HSE06 hybrid DFT gives stannite Cu2CdGeSe4 (space group I-42m) (-3% biaxial strain in the (100) plane) a lattice constant c of 10.82 Å, a density of 5.714 g/cm³, a mean distance to the nearest neighbour of 2.420 Å, a shortest distance from Cd to its first shell of neighbours of 2.660 Å, a longest distance from Cd to its first shell of neighbours of 2.660 Å and a strain normal to the (100) plane of 3.528 %. When unstrained Cu2CdGeSe4 (stannite, I-42m) is measured, c = 10.988 Å (300 K). When unstrained Cu2CdGeSe4 (α, stannite type, I-42m) is measured, the density is 5.45 g/cm³.
r2SCAN meta-GGA gives Pb4SnSe3Te2 (space group R3m, rhombohedral) ((11-20) plane strained biaxially by +1.5%) a lattice constant c of 55.28 Å, a density of 7.517 g/cm³ and a mean distance to the nearest neighbour of 3.008 Å.
rVV10 gives decane (space group P-1, triclinic) a lattice constant c of 13.37 Å, a density of 1.017 g/cm³ and a mean distance to the nearest neighbour of 1.102 Å. Measurements on C10H22 (P-1) find a = 4.174, b = 4.724, c = 13.507 Å (150 K, on the paper's own axes).
r2SCAN meta-GGA gives Au5AgSb (space group P4/mmm, tetragonal) ((100) plane strained biaxially by -4.5%) a lattice constant c of 7.883 Å, a density of 15.01 g/cm³, a mean distance to the nearest neighbour of 2.810 Å, a shortest distance from Sb to its first shell of neighbours of 2.770 Å, a longest distance from Sb to its first shell of neighbours of 2.856 Å and a strain normal to the (100) plane of 6.800 %.
r2SCAN meta-GGA gives nickeline (NiAs) (space group P63/mmc) (+3% biaxial strain in the (10-10) plane) a lattice constant c of 5.159 Å, a density of 7.655 g/cm³, a mean distance to the nearest neighbour of 2.432 Å, a shortest distance from As to its first shell of neighbours of 2.432 Å, a longest distance from As to its first shell of neighbours of 2.457 Å and a strain normal to the (10-10) plane of -2.897 %. Experimentally, unstrained NiAs (B8_1, P63/mmc) has a = 3.619, c = 5.044 Å. Experimentally, unstrained NiAs (hexagonal, P63/mmc) has a density of 7.72 g/cm³.
r2SCAN+rVV10 predicts that tin(II) oxide (space group I4/m, tetragonal) ((100) plane strained biaxially by +1.2%) has a lattice constant c of 3.298 Å, a density of 5.212 g/cm³, a mean distance to the nearest neighbour of 2.102 Å, a shortest distance from O to its first shell of neighbours of 2.101 Å, a longest distance from O to its first shell of neighbours of 2.135 Å and a strain normal to the (100) plane of -1.417 %. Experimentally, unstrained SnO (tP4, P4/nmm) has a density of 6.45 g/cm³.
r2SCAN meta-GGA predicts that SrAgAl3Ga3 (space group P4mm, tetragonal) ((100) plane strained biaxially by -1%) has a lattice constant c of 7.950 Å, a density of 5.020 g/cm³, a mean distance to the nearest neighbour of 2.676 Å, a shortest distance from Ag to its first shell of neighbours of 2.595 Å, a longest distance from Ag to its first shell of neighbours of 2.668 Å and a strain normal to the (100) plane of 0.792 %.
r2SCAN+D3(BJ) predicts that moly disulfide (space group P6_3mc, hexagonal) (remark: doubtful) has a lattice constant c of 11.92 Å.
rVV10 gives oxygen (space group Cmcm, orthorhombic) (initial space group Cmcm) a lattice constant c of 3.088 Å, a density of 2.262 g/cm³, a mean distance to the nearest neighbour of 1.226 Å and a shortest distance from O to another atom of 1.226 Å. In the lab, O2 (γ, Pm-3n) shows a density of 1.34 g/cm³ (crystallographic).
r2SCAN meta-GGA predicts that NaBeAs (space group P63/mmc) (-1% biaxial strain in the (10-10) plane) has a lattice constant c of 8.800 Å, a density of 3.227 g/cm³, a mean distance to the nearest neighbour of 2.493 Å, a shortest distance from As to its first shell of neighbours of 2.190 Å, a longest distance from As to its first shell of neighbours of 2.203 Å and a strain normal to the (10-10) plane of 0.264 %. In experiments on unstrained NaBeAs (Ni2In type, P63/mmc), the density is 3.16 g/cm³ (directly measured density). In experiments on unstrained NaBeAs (P63/mmc), a = 3.82, c = 8.948 Å (diffraction).
HSE06+D3 gives SnSe2 (space group R-3m) (+2% uniaxial strain along [11-20]) a lattice constant c of 19.34 Å, a density of 5.580 g/cm³, a mean distance to the nearest neighbour of 2.684 Å, a shortest distance from Se to its first shell of neighbours of 2.684 Å, a longest distance from Se to its first shell of neighbours of 2.717 Å and a mean transverse strain of -0.531 %. As measured, unstrained SnSe2 (trigonal, P-3m1) has a density of 6.01 g/cm³.
r2SCAN meta-GGA gives Mg2Zn3SSe4 (space group R3m, rhombohedral) ((10-10) plane strained biaxially by -3%) a lattice constant c of 48.28 Å, a density of 4.357 g/cm³, a mean distance to the nearest neighbour of 2.416 Å, a shortest distance from Zn to its first shell of neighbours of 2.303 Å, a longest distance from Zn to its first shell of neighbours of 2.464 Å and a strain normal to the (10-10) plane of 2.753 %.